First-principles data

We ran hybrid DFT (HSE06) on zinc-blende InSb in F-43m and found that its ε<sub>s</sub> is 16.6. In experiments on InSb (F-43m), the static permittivity is 17.72 (298 K, lattice and electronic part, free carriers excluded, infrared oscillator fit).
We ran revPBE on CsCl-type CsI and found that its ε<sub>s</sub> is 13.7. As measured, it has a static permittivity of 6.59.
When Sr<sub>3</sub>Ga<sub>3</sub>TaSi<sub>2</sub>O<sub>14</sub> in P321 is calculated with revPBE+D3, the ε<sub>s</sub> is 15.7. Experimentally, it has a static permittivity of 17.9 (Ca3Ga2Ge4O14 type, single crystal, along c).
When alpha-GeS is calculated with DFT (PBE), the ε<sub>s</sub> is 19.1. In the lab, GeS (Pnma) shows a static permittivity of 25.1 (along c).
When ScF<sub>3</sub> in Pm-3m is calculated with B3LYP, the ε<sub>s</sub> is 7.0.
We ran DFT (LDA) on Sr<sub>5</sub>Nb<sub>4</sub>O<sub>15</sub> in P-3c1 and found that its ε<sub>s</sub> is 48.0. In the lab, it shows a static permittivity of 40 (polycrystal, 93% dense, microwave resonator).
We ran DFT (PBEsol) on rutile MnF<sub>2</sub> and found that its ε<sub>s</sub> is 9.3.
We ran DFT (r2SCAN) on NdAlO3 in R-3c and found that its ε<sub>s</sub> is 23.6. Experimentally, it has a static permittivity of 22.3 (ceramic, at 10 GHz).
We ran RPBE on β-Mg<sub>2</sub>Si and found that its ε<sub>s</sub> is 23.5. In the lab, Mg2Si (Fm-3m) shows a static permittivity of 20 (300 K, quoted from Madelung's handbook).
When magnesite (MgCO<sub>3</sub>) is calculated with RPBE, the ε<sub>s</sub> is 7.8. Measurements on it find a static permittivity of 8.1 (291 K, at 200 kHz).
We ran DFT (PBEsol) on BaSm2CuO5 in Pnma and found that its ε<sub>s</sub> is 23.2. Measurements on BaSm2CuO5 (Pnma) find a static permittivity of 16.5 (ceramic, microwave frequency).
When LiH in Fm-3m is calculated with HSEsol, the ε<sub>s</sub> is 13.3. As measured, it has a static permittivity of 13.2 (298 K, lithium-6 isotope).
When BaTi5O11 in P21/c is calculated with r²SCANh, the ε<sub>s</sub> is 46.4. Experiment gives BaTi5O11 (P21/c) a static permittivity of 42 (ceramic, microwave frequency, sintered at 1120 C).
When rhombohedral PrAlO<sub>3</sub> is calculated with r²SCAN+rVV10, the ε<sub>s</sub> is 22.7. As measured, it has a static permittivity of 23 (perovskite, ceramic, at microwave frequency).
When grossular (Ca<sub>3</sub>Al<sub>2</sub>Si<sub>3</sub>O<sub>12</sub>) is calculated with HSE06+D3, the ε<sub>s</sub> is 8.3. Experimentally, it has a static permittivity of 8.53 (grossular, 298 K).
We ran r²SCAN+D3 on spinel Ag<sub>2</sub>MoO<sub>4</sub> (remark: D3 may have made this false) and found that its ε<sub>s</sub> is 9.5. Experiment gives it a static permittivity of 8.08 (ceramic, microwave frequency, sintered at 450 °C).
When inverse spinel CuFe2O4 in Imma is calculated with PBE0, the ε<sub>s</sub> is 15.5. As measured, CuFe2O4 (I41/amd) has a static permittivity of 8.65 (298 K, real part, at 6.6 cm wavelength, slowly cooled).
We ran BLYP on TbFeO3 in Pnma and found that its ε<sub>s</sub> is 66.4. In experiments on TbFeO3 (Pnma), the static permittivity is 21.7 (orthorhombic perovskite, single crystal, along c, 300 K, infrared reflectivity fit).
When Br1 Na1 O3 in P2_13 is calculated with PBE0, the ε<sub>s</sub> is 5.9. As measured, it has a static permittivity of 5.7 (298 K, unclamped, at 1 kHz).
When rock-salt RbF in Fm-3m is calculated with HSEsol, the ε<sub>s</sub> is 6.6. Experiment gives RbF (Fm-3m) a static permittivity of 6.2 (rock-salt).
We ran r²SCANh on BeAlSiO4(OH) in P21/c and found that its ε<sub>s</sub> is 6.4. Measurements on it find a static permittivity of 6.64 (a mean over directions, by parallel-plate capacitance, on a single crystal).
We ran HSEsol on hexagonal CdSe and found that its ε<sub>s</sub> is 9.2. Experimentally, it has a static permittivity of 10.6 (hexagonal, 298 K).
When DyFeO3 in Pnma is calculated with r²SCAN, with HSE06's ε∞, the ε<sub>s</sub> is 28.1. Experiment gives DyFeO3 (Pnma) a static permittivity of 24.2 (along b, 2 K, LCR meter at 27 kHz).
We ran PBE+D3 on mullite-type BiMn<sub>2</sub>O<sub>5</sub> and found that its ε<sub>s</sub> is 29.8.
When NaBa<sub>4</sub>Sb<sub>3</sub>O<sub>12</sub> in Im-3m is calculated with PBE+D3, the ε<sub>s</sub> is 26.8. Measurements on it find a static permittivity of 14.8 (cubic, at 1 MHz).
When orthorhombic gadolinium ferrite is calculated with r²SCAN+rVV10, with HSE06's ε∞, the ε<sub>s</sub> is 29.2.
We ran B3LYP on NaCl-type YbS and found that its ε<sub>s</sub> is 13.8. Experiment gives it a static permittivity of 9.5.
When zinc-blende BeTe is calculated with r²SCAN+D3, the ε<sub>s</sub> is 8.1.
We ran r²SCAN+D3 on Bi2Mo3O12 in P21/c (remark: D3 may have made this false) and found that its ε<sub>s</sub> is 25.5. Experimentally, Bi2Mo3O12 (P21/c) has a static permittivity of 19 (ceramic, at microwave frequency).
We ran BLYP on Ba(N<sub>3</sub>)<sub>2</sub> in P2<sub>1</sub>/m and found that its ε<sub>s</sub> is 8.3. Experiment gives it a static permittivity of 7.7.
We ran r²SCAN+D4 on columbite CaNb<sub>2</sub>O<sub>6</sub> and found that its ε<sub>s</sub> is 18.7. In experiments on it, the static permittivity is 22.8 (298 K, component 11, at 5-500 kHz).
We ran HSE06+D3 on rutile TiO<sub>2</sub> and found that its ε<sub>s</sub> is 182.0. Measurements on TiO2 (P42/mnm) find a static permittivity of 173 (rutile, single crystal, along the principal crystal axis).